The (001) surface of galena (PbS) (Fm-3m) (14.9 Å film) was studied in DFT (LDA) (remark: doubtful: it includes the strain energy of another functional's geometry), where its surface energy equals 0.3 J/m2.
A neutral silicon antisite on the carbon site in CSi7 (Amm2, no. 38) (supercell size: 32 atoms, chemical potential limit: C-rich) was studied in DFT (r2SCAN) (remark: doubtful: it includes the strain energy of another functional's geometry), where its formation energy equals -2.2 eV.
Within DFT (r2SCAN), ilmenite sodium antimonate is found to have a lattice constant a of 5.311 Å, a lattice constant c of 15.85 Å, a density of 4.960 g/cm³, a mean distance to the nearest neighbour of 2.050 Å and a mean distance from Sb to its 6 nearest neighbours of 2.002 Å. In the lab, NaSbO3 (R-3) shows a = 5.301, c = 15.932 Å (diffraction) and a density of 4.95 g/cm³ (brizziite, calculated from X-ray cell).
Within DFT (r2SCAN), Au substituting for Os in ThOs2Si2 (I4/mmm) (1 in 10) is found to have a substitution energy of 0.8 eV.
PdAuSn2(11-20) surface (P-3m1, no. 164) (t_film = 4.2 Å) was studied in PET-MAD-S 1.6 (machine-learned potential), where its surface energy equals 0.7 J/m2.
Within DFT (r2SCAN), a neutral germanium antisite on the tantalum site (10-fold site) in Ta3Ge2Si4 (C2, no. 5) (27-atom host supercell, chemical potentials taken from the elemental phases) (remark: doubtful: it includes the strain energy of another functional's geometry) is found to have a formation energy of 4.6 eV.
Within DFT (PBE), the (010) surface of In2AlAs2Sb (Imm2) (6.4 Å film) is found to have an electron affinity of 4.5 eV.
Within DFT (PBEsol), NbP (niobium phosphide) (I4_1md, no. 109) (remark: doubtful) is found to have a shear modulus (Hill average) of 104.2 GPa, a Young's modulus (Hill average) of 266.9 GPa, an elastic constant C11 of 353.8 GPa, an elastic constant C12 of 158.5 GPa, an elastic constant C13 of 138.9 GPa and an elastic constant C33 of 265.7 GPa. Experiment gives it a C11 of 350 GPa (tetragonal non-centrosymmetric, single crystal, 77 K, ultrasound pulse-echo) and a C33 of 270 GPa (tetragonal non-centrosymmetric, single crystal, 77 K, ultrasound pulse-echo).